First-principles data

r2SCAN+rVV10 run on beta-MnS (space group F-43m, cubic) finished: average volume per atom = 21 A^3/atom [experiment: volume 21.95 Å³/atom (diffraction)]
DFT (PBE) run on TiAl3-type Pd3V finished: maximum on-site magnetic moment = 1.06 μ_B, saturation magnetization = 0.00 T, magnitude of the spin polarization at the Fermi level = 0.0 %, energy gain of the FM state over the most stable alternative spin configuration = -31 meV per magnetic atom
r2SCAN+U run on α-MnNaO2 (space group C2/m, monoclinic), element: Na finished: binding energy averaged over all Na atoms in the crystal = 2.84 eV/atom, average voltage for complete sodium deintercalation = 2.84 V, Na-induced volumetric strain with respect to the empty framework = 30.6 %, E_hull of the fully Na-depleted phase (that phase excluded from the hull) = 52 meV/atom, voltage averaged over the extraction of all sodium = 2.84 V
DFT (r2SCAN) run on AsLiSr (space group Pnma, orthorhombic) finished: average volume per atom = 23 A^3/atom [experiment: volume 23.13 Å³/atom (295 K, diffraction)]
DFT (r2SCAN) run on Fe2Mn3O9W (space group P6_3cm, hexagonal) finished: maximum on-site magnetic moment = 3.99 μ_B, saturation magnetization = 0.36 T, energy gain of the FM state over the most stable alternative spin configuration = -149.9 meV per magnetic atom
DFT (r2SCAN) run on F2HOSc (space group Pmc2_1, orthorhombic) finished: average volume per atom = 13 A^3/atom
DFT (r2SCAN) run on Al4CoGaZr (space group I4mm, tetragonal) finished: density ρ = 4.80 g/cc, energy above the convex hull of competing phases = 68 meV/atom, atomization energy per atom = 4.38 eV/atom, density of states at the Fermi level = 0.44 per eV per atom
hybrid DFT (HSE06) run on K2Ag2HfS4 (space group C222) finished: computed bandgap energy = 2.8 eV
DFT (r2SCAN) run on HfZrAuZn (space group P4/nmm) finished: average volume per atom = 19 A^3/atom
r2SCAN+rVV10 run on Ir2PoI5 (space group P1), no spin finished: average volume per atom = 33 A^3/atom
r2SCAN+U run on Ag2F15V2 (space group P-1, triclinic) finished: heat of formation = -2.2 eV/atom
r2SCAN+D4 run on NH3S2O6 (space group P1), no spin finished: computed bandgap energy = 6.0 eV